lanthanum cobaltite in R-3c; DFT-r2SCAN; volume: 11 Å³ per atom [experiment: LaCoO3 (Pm-3m): volume 11.15 Å³/atom (diffraction)]